Calculations on the (0001) hexagonal Ca3InN3 surface (space group #176) (10.0 Å film) with HISS+SOC yield a computed band gap of 2.20 eV. With HSE06, we obtain for the (010) surface of Y3Sc2AlN6 (space group C2/m) (4.9 Å film) a computed band gap of 0.50 eV. With r²SCAN+D3(BJ), we obtain for valentinite (Sb2O3) a computed band gap of 2.50 eV. Measurements on it find an optical gap of 3.3 eV (orthorhombic). Calculations on tetragonal Ca2Pt2Pd2P3 (space group #119) with HSE06 yield a computed band gap of 0.00 eV. Calculations on the (1 0 0) orthorhombic ZnGaSnSb3 surface (space group #44) (8.8 Å film) with rev-vdW-DF2 yield a computed band gap of 0.00 eV. With rSCAN, we obtain for a 2D sheet of rhombohedral ZnTe (space group #166) (2 layers) a computed band gap of 1.28 eV. Experimentally, bulk ZnTe (F-43m) has a band gap of 2.26 eV (bulk). With TASK, we obtain for the (1 1 0) tetragonal B2PAs surface (space group #122) (6.6 Å film) a computed band gap of 0.99 eV. Calculations on IrPtCo6Ni2 (space group Pm) with HSEsol yield a computed band gap of 0.00 eV. Calculations on monoclinic AlInGa4SeS5 (space group #8) with PBE0-1/3 yield a computed band gap of 3.56 eV. With mBEEF, we obtain for monoclinic GaAl3N3As (space group #6) a computed band gap of 0.00 eV. With HSE06, we obtain for the (10-11) rhombohedral Au4InGa2 surface (space group #166) (10.9 Å film) a computed band gap of 0.00 eV. Calculations on the (1 1 0) tetragonal Ca3Mg4Sc surface (space group #123) (8.0 Å film) with HSE06 yield a computed band gap of 0.00 eV. With TASK, we obtain for the (0 1 0) orthorhombic Ti2Cu3Al surface (space group #65) (12.7 Å film) a computed band gap of 0.00 eV. With LDA, we obtain for hexagonal ZrWN2 (space group #174) a computed band gap of 0.00 eV. With HSE06, we obtain for hexagonal KZnSb (space group #194) a computed band gap of 1.24 eV. With GW (G0W0@r²SCAN), we obtain for orthorhombic Ga2PAs (space group #26) a computed band gap of 1.84 eV. Measurements on Ga2PAs (alloy, F-43m) find a band gap of 2.0 eV (300 K).